{"formula": "Ti3Ru4Cu", "sg": "Pmmm, no. 47", "xc": "MACE-MPA-0 (machine-learned potential)", "formation energy [eV per atom]": -0.52}
{"formula": "In4GaP3Sb2", "sg": "Imm2, no. 44", "xc": "r2SCAN+SOC", "remark": "doubtful: the gap is so narrow that the bands may be crossed or inverted", "calculated band gap [eV]": 0.06}
{"formula": "Zn2Hg4Se5Te", "sg": "P3m1, no. 156", "case": "+2% biaxial strain in the (10-10) plane", "xc": "HISS", "volume [Å³ per atom]": 28.3}
{"formula": "AuAlS2", "sg": "P2/c, no. 13", "case": "+2.25% uniaxial strain along [001], other dimensions held", "xc": "HSE", "remark": "without LO-TO splitting", "highest zone-center phonon [cm⁻¹]": 433}
{"formula": "Ti4C3", "sg": "R3m", "xc": "GGA-PBEsol", "density of states within about 0.2 eV of the Fermi level [states/eV per atom]": 0.522}
{"formula": "LaAgGa2Al", "sg": "I-4m2", "xc": "PBEsol+U", "volume [Å³ per atom]": 19.9}
{"formula": "RuPtGa2", "sg": "Fm-3m, no. 225", "xc": "HISS", "remark": "doubtful", "mean Fermi velocity [10⁵ m/s]": 5.038}
{"formula": "Rb2KInBr4", "sg": "P2/m, no. 10", "xc": "GGA-PBEsol", "static dielectric constant": 10.0}
{"formula": "Al4BSb5", "sg": "R3m, no. 160", "xc": "rev-vdW-DF2", "formation energy [eV per atom]": 0.02}
{"formula": "ZrNb", "sg": "P4/nmm", "expt.": "Nb0.5Zr0.5 (alloy, Im-3m): resistivity 63 μΩ cm (polycrystal, 273 K, alloy wire); Nb0.5Zr0.5 (alloy, bcc, Im-3m): electron–phonon coupling constant 0.88 (by McMillan's formula)", "xc": "GGA-PBEsol", "resistivity from phonons at 300 K (in the basal plane) [μΩ cm]": 36.36, "resistivity from phonons at 300 K (along c) [μΩ cm]": 58.13, "electron-phonon coupling constant λ": 1.544, "electrons' mean free path at 300 K [nm]": 1.641}
{"formula": "MgGa2SnO6", "sg": "R3", "xc": "AM05", "electron effective mass [electron masses]": 0.25}
{"formula": "chalcopyrite zinc germanium arsenide", "expt.": "a = 5.67 Å (chalcopyrite, X-ray diffraction), density 5.32 g/cm³ (chalcopyrite)", "xc": "r²SCAN", "lattice constant a [Å]": 5.673, "lattice constant c [Å]": 11.20, "density [g/cm³]": 5.304, "mean distance to the nearest neighbour [Å]": 2.444, "shortest distance from Zn to another atom [Å]": 2.449}
{"formula": "Ba2SH2", "sg": "P-3m1", "case": "at 3 GPa", "xc": "LDA", "volume [Å³ per atom]": 22.7}
{"formula": "CaCu2SiS4", "sg": "I-42m, no. 121", "xc": "SevenNet-0 (machine-learned potential)", "bulk modulus [GPa]": 60}
{"formula": "BaSr3Sn2S8", "sg": "C2, no. 5", "xc": "r²SCAN", "volume [Å³ per atom]": 28.6}
{"formula": "InGa3N4", "sg": "P-4m2", "case": "+0.75% uniaxial strain along [100]", "expt.": "In0.25Ga0.75N (alloy, wurtzite, P63mc): band gap 2.71 eV (film, spectroscopic ellipsometry)", "xc": "SCAN0", "calculated band gap [eV]": 2.89}
{"formula": "YRhCuZn", "sg": "F-43m, no. 216", "xc": "HSE", "volume [Å³ per atom]": 17.0}
{"formula": "B5P3AsSb", "sg": "R3m, no. 160", "xc": "r2SCAN+rVV10", "electron effective mass [electron masses]": 0.32}
{"formula": "NbVW2", "sg": "F-43m, no. 216", "xc": "WC", "volume [Å³ per atom]": 15.6}
{"formula": "cubic CdO2", "sg": "Pa-3", "xc": "r2SCAN50", "volume [Å³ per atom]": 12.0}
{"formula": "CaSiTeO6", "sg": "P-6c2", "xc": "GGA-PBEsol", "formation energy [eV per atom]": -2.21}
{"formula": "Ni2Al", "sg": "Cmc21, no. 36", "case": "at 10 GPa", "xc": "HSE", "remark": "without LO-TO splitting", "highest zone-center phonon [cm⁻¹]": 390}
{"formula": "zinc-blende ZnSe", "sg": "F-43m", "expt.": "thermal conductivity 18 W/(m K) (cubic, single crystal)", "xc": "GGA-PBEsol", "mean lattice thermal conductivity at 300 K [W/(m K)]": 19.94, "mean lattice thermal conductivity at 300 K with a single isotope of each element [W/(m K)]": 21.00}
{"formula": "KSrSb", "sg": "P4/nmm, no. 129", "xc": "WC", "remark": "doubtful", "hole mass (harmonic mean over directions) [m_e]": 0.946}